DFT results

PBE gives InGaAlP3 [#9] a volume per atom of 22.5 Å³ per atom.

PET-OMat-S (machine-learned potential) predicts that HfSi4Ge5 [#8] has a volume per atom of 23.5 Å³ per atom.

PBE predicts that Li2Co12P7 [#174] has a volume per atom of 11.3 Å³ per atom.

PBE+D3(BJ) predicts that ZrSe2 (zirconium diselenide) [#164] (+2% [1-100] uniaxial strain) has a volume per atom of 24.5 Å³ per atom.

PBEsol gives PtPdNi2Si4 [#6] a volume per atom of 13.3 Å³ per atom.

PBE gives Cd3S2Se [P3m1] (+0.75% biaxial strain in the (0001) plane) a volume per atom of 27.3 Å³ per atom.

PBE predicts that NbMoO4 [#65] (pressurized to 2 GPa) has a volume per atom of 11.5 Å³ per atom.

PET-MAD-S 1.6 (machine-learned potential) gives Nb2Pb4C3Ge3 [#156] (remark: doubtful: it relaxed to a cell whose proportions differ from the given one's by over 8%) a volume per atom of 22.4 Å³ per atom.

MACE-MPA-0 (machine-learned potential) predicts that Ge3C [#186] (under biaxial strain of +1.5% in the (0001) plane) has a volume per atom of 17.3 Å³ per atom.

MACE-MPA-0+D3(BJ) (machine-learned potential) gives cinnabar-type mercury(II) oxide (under biaxial strain of +1.5% in the (0001) plane) a volume per atom of 17.2 Å³ per atom. When unstrained HgO (Imm2) is measured, the volume is 16.13 Å³/atom (diffraction).

CHGNet 0.3.0+D3(BJ) (machine-learned potential) gives GeSiN2O [#8] (-3% [010] uniaxial strain) a volume per atom of 12.3 Å³ per atom.

PET-MAD-S 1.6 (machine-learned potential) gives TiSn3S7Te [#160] (under biaxial strain of -1.5% in the (0001) plane) a volume per atom of 23.6 Å³ per atom.